crystal; space group; case; method; remark; result; expt.
tetragonal lithium oxide (Li2O); #141; -; DFT (r2SCAN); -; "onset of strong absorption (10 per μm) 4.239 eV; reflectance at 589 nm 8.208 %; refractive index at 589 nm 1.803; extinction coefficient at 589 nm 0.001; refractive index at 193 nm 1.864; extinction coefficient at 193 nm 1.236"; Li2O (antifluorite (C1), Fm-3m): refractive index 1.644 (at 589 nm)
orthorhombic N2OSSb2Th4; #21; -; DFT (PBEsol); -; "onset of strong absorption (10 per μm) 0.868 eV; reflectance at 589 nm 41.56 %; refractive index at 589 nm 4.139; extinction coefficient at 589 nm 1.385; refractive index at 193 nm 1.535; extinction coefficient at 193 nm 1.820"; -
2H-YCuO2; P63/mmc; -; GW (G₀W₀@r²SCAN); -; "onset of strong absorption (10 per μm) 3.790 eV; reflectance at 589 nm 13.55 %; refractive index at 589 nm 2.165; extinction coefficient at 589 nm 0.000; refractive index at 193 nm 1.869; extinction coefficient at 193 nm 0.408"; -
PbGe3Te4; R3m; at 2 GPa; PBEsol0; -; "onset of strong absorption (10 per μm) 1.877 eV; reflectance at 589 nm 55.94 %; refractive index at 589 nm 6.636; extinction coefficient at 589 nm 1.394; refractive index at 193 nm 1.180; extinction coefficient at 193 nm 2.102"; -
tetragonal BeCdS4Zn2; #121; -; DFT (PBEsol); -; "onset of strong absorption (10 per μm) 3.555 eV; reflectance at 589 nm 21.74 %; refractive index at 589 nm 2.747; extinction coefficient at 589 nm 0.001; refractive index at 193 nm 2.350; extinction coefficient at 193 nm 2.334"; -
trigonal Ge2Lu2O5; #164; -; SG4; -; "onset of strong absorption (10 per μm) 2.150 eV; reflectance at 589 nm 25.86 %; refractive index at 589 nm 2.999; extinction coefficient at 589 nm 0.434; refractive index at 193 nm 2.072; extinction coefficient at 193 nm 1.510"; -
cyclohexasulfur (sulfur); -; ε_biax = -2.25% in the (11-20) plane; r²SCAN+D3(BJ); -; "onset of strong absorption (10 per μm) 3.114 eV; reflectance at 589 nm 22.34 %; refractive index at 589 nm 2.792; extinction coefficient at 589 nm 0.003; refractive index at 193 nm 1.494; extinction coefficient at 193 nm 1.346"; unstrained S (orthorhombic, Fddd): refractive index 2.04 (at 589 nm)
orthorhombic Hf3O9Pb2Sn; #65; same cell size and shape as Pb2SnTi3O9; GW (G₀W₀@r²SCAN); -; "onset of strong absorption (10 per μm) 3.894 eV; reflectance at 589 nm 19.38 %; refractive index at 589 nm 2.573; extinction coefficient at 589 nm 0.000; refractive index at 193 nm 2.531; extinction coefficient at 193 nm 1.446"; -
CdSnO3; R-3c; +1% biaxial strain in the (0001) plane; DFT (PBEsol); -; "onset of strong absorption (10 per μm) 2.689 eV; reflectance at 589 nm 17.89 %; refractive index at 589 nm 2.422; extinction coefficient at 589 nm 0.299; refractive index at 193 nm 2.038; extinction coefficient at 193 nm 0.920"; -
monoclinic ordered HgSe0.75S0.25; #8; -; HSE12; -; "onset of strong absorption (10 per μm) 3.369 eV; refractive index at 589 nm 2.921; extinction coefficient at 589 nm 0.000; refractive index at 193 nm 1.690; extinction coefficient at 193 nm 2.472"; -
monoclinic S4SeTi; #10; ε_biax = -3.6% in the (100) plane; HSE06+D3; -; "onset of strong absorption (10 per μm) 1.621 eV; reflectance at 589 nm 50.97 %; refractive index at 589 nm 4.278; extinction coefficient at 589 nm 2.653; refractive index at 193 nm 1.595; extinction coefficient at 193 nm 2.760"; -
tetragonal ordered W0.75Mo0.25O3; #107; uniaxially strained by +2.4% along [100]; DFT (r2SCAN); -; "onset of strong absorption (10 per μm) 2.001 eV; refractive index at 193 nm 1.385; extinction coefficient at 193 nm 0.900"; -
Zn8S5Se2Te; P3m1; +1.5% biaxial strain in the (0001) plane; TASK; -; "onset of strong absorption (10 per μm) 4.272 eV; reflectance at 589 nm 16.06 %; refractive index at 589 nm 2.338; extinction coefficient at 589 nm 0.006; refractive index at 193 nm 2.902; extinction coefficient at 193 nm 1.368"; -
monoclinic bismuth niobate (BiNbO4); #15; -; LAK; doubtful: this method may have relaxed the cell to another structure than the given one; "onset of strong absorption (10 per μm) 3.738 eV; reflectance at 589 nm 17.95 %; refractive index at 589 nm 2.470; refractive index at 193 nm 2.489; extinction coefficient at 193 nm 1.452"; -
AgVO3; C2/m; -; PBE0; -; "onset of strong absorption (10 per μm) 4.215 eV; reflectance at 589 nm 14.39 %; refractive index at 589 nm 2.222; extinction coefficient at 589 nm 0.000; refractive index at 193 nm 2.178; extinction coefficient at 193 nm 0.875"; -
chalcopyrite magnesium silicon arsenide; #122; applied [100]–[001] shear of +0.75%; GW (G₀W₀@r²SCAN); -; "onset of strong absorption (10 per μm) 2.957 eV; reflectance at 589 nm 28.18 %; refractive index at 589 nm 3.264; extinction coefficient at 589 nm 0.001; refractive index at 193 nm 1.777; extinction coefficient at 193 nm 2.443"; -
triclinic tungsten thiotetrachloride (WSCl4); #2; -; MS0; -; "onset of strong absorption (10 per μm) 2.337 eV; reflectance at 589 nm 24.09 %; refractive index at 589 nm 2.918; extinction coefficient at 589 nm 0.161; refractive index at 193 nm 1.917; extinction coefficient at 193 nm 0.940"; -
HgSiS; P3m1; -; rev-vdW-DF2; -; "onset of strong absorption (10 per μm) 1.176 eV; reflectance at 589 nm 42.37 %; refractive index at 589 nm 3.443; extinction coefficient at 589 nm 2.039; refractive index at 193 nm 1.566; extinction coefficient at 193 nm 2.112"; -
monoclinic GeMgO4Zn; #8; same cell size and shape as MgZnHfO4; hybrid DFT (HSE06); doubtful: a control may not isolate what it is meant to, or may not be quite as described; "onset of strong absorption (10 per μm) 4.198 eV; reflectance at 589 nm 9.180 %; refractive index at 589 nm 1.869; extinction coefficient at 589 nm 0.000; refractive index at 193 nm 2.035; extinction coefficient at 193 nm 0.314"; -
orthorhombic ordered Sc0.2Al0.8N; #71; ε_biax = -2.4% in the (001) plane; DFT (r2SCAN); -; "onset of strong absorption (10 per μm) 4.433 eV; reflectance at 589 nm 17.80 %; refractive index at 589 nm 2.460; extinction coefficient at 589 nm 0.001; refractive index at 193 nm 2.652; extinction coefficient at 193 nm 0.681"; Sc0.2Al0.8N (wurtzite, P63mc): refractive index 2.124 (film, at 1550 nm, in the basal plane, prism coupling)
tetragonal AuBSe2; #122; -; AM05; -; "onset of strong absorption (10 per μm) 1.800 eV; reflectance at 589 nm 44.51 %; refractive index at 589 nm 4.465; extinction coefficient at 589 nm 1.523; refractive index at 193 nm 2.365; extinction coefficient at 193 nm 1.837"; -
tetragonal PZT 50/50 (Pb2ZrTiO6); #123; -; QSGW; -; "onset of strong absorption (10 per μm) 4.511 eV; reflectance at 589 nm 18.16 %; refractive index at 589 nm 2.485; extinction coefficient at 589 nm 0.000; refractive index at 193 nm 2.968; extinction coefficient at 193 nm 1.611"; PbZr0.5Ti0.5O3 (alloy, P4mm): refractive index 2.54 (film, ellipsometry at 633 nm)
rhombohedral MgS7Zn6; #160; -; DFT (r2SCAN); -; "onset of strong absorption (10 per μm) 4.114 eV; reflectance at 589 nm 17.43 %; refractive index at 589 nm 2.434; extinction coefficient at 589 nm 0.000; refractive index at 193 nm 3.121; extinction coefficient at 193 nm 2.081"; -
orthorhombic Mg4SSe2Te; #39; -; DFT (r2SCAN); -; "onset of strong absorption (10 per μm) 4.341 eV; reflectance at 589 nm 14.91 %; refractive index at 589 nm 2.258; extinction coefficient at 589 nm 0.000; refractive index at 193 nm 2.221; extinction coefficient at 193 nm 1.736"; -
SiH4; C2/c; at 6 GPa; rev-vdW-DF2; -; "onset of strong absorption (10 per μm) 5.852 eV; reflectance at 589 nm 11.48 %; refractive index at 589 nm 2.025; extinction coefficient at 589 nm 0.000; refractive index at 193 nm 3.469; extinction coefficient at 193 nm 0.949"; -
Mg2Ti2Ir2InAl; P-4m2; -; hybrid DFT (HSE06); -; "onset of strong absorption (10 per μm) 1.943 eV; reflectance at 589 nm 49.70 %; refractive index at 589 nm 5.595; extinction coefficient at 589 nm 1.000; refractive index at 193 nm 1.974; extinction coefficient at 193 nm 2.738"; -
hexagonal bismuth trifluoride (BiF3); #194; at 5 gigapascals; DFT (PBEsol); -; "onset of strong absorption (10 per μm) 5.380 eV; reflectance at 589 nm 12.21 %; refractive index at 589 nm 2.074; extinction coefficient at 589 nm 0.000; refractive index at 193 nm 2.629; extinction coefficient at 193 nm 1.216"; BiF3 (cubic, Fm-3m) at ambient pressure: refractive index 1.74 (at 589 nm)
thortveitite-type scandium pyrogermanate; #12; at 9 gigapascals; r²SCAN50; -; "onset of strong absorption (10 per μm) 10.33 eV; reflectance at 589 nm 6.230 %; refractive index at 589 nm 1.665; extinction coefficient at 589 nm 0.000; refractive index at 193 nm 1.773; extinction coefficient at 193 nm 0.000"; Sc2Ge2O7 (C2/m) at ambient pressure: refractive index 1.847
triclinic AlGaIn2S4; #1; -; hybrid DFT (HSE06); -; "onset of strong absorption (10 per μm) 1.385 eV; reflectance at 589 nm 30.37 %; refractive index at 589 nm 3.359; extinction coefficient at 589 nm 0.544; refractive index at 193 nm 1.840; extinction coefficient at 193 nm 1.930"; -
InGeP; P3m1; on the lattice of AlGeP; DFT (r2SCAN); -; "onset of strong absorption (10 per μm) 2.370 eV; reflectance at 589 nm 34.69 %; refractive index at 589 nm 3.859; extinction coefficient at 589 nm 0.160; refractive index at 193 nm 1.520; extinction coefficient at 193 nm 2.941"; -
orthorhombic zinc metatitanate (ZnTiO3); #62; same cell size and shape as CdTiO3; evGW@r²SCAN; -; "onset of strong absorption (10 per μm) 4.598 eV; reflectance at 589 nm 15.62 %; refractive index at 589 nm 2.307; extinction coefficient at 589 nm 0.000; refractive index at 193 nm 1.888; extinction coefficient at 193 nm 1.606"; -
rhombohedral LuAP (LuAlO3); #160; same cell size and shape as BiAlO3; Hartree-Fock; -; "onset of strong absorption (10 per μm) 14.55 eV; reflectance at 589 nm 5.415 %; refractive index at 589 nm 1.607; extinction coefficient at 589 nm 0.000; refractive index at 193 nm 1.656; extinction coefficient at 193 nm 0.000"; unstrained LuAlO3 (Pnma): refractive index 1.94 (single crystal, at 365 nm, Ce-activated)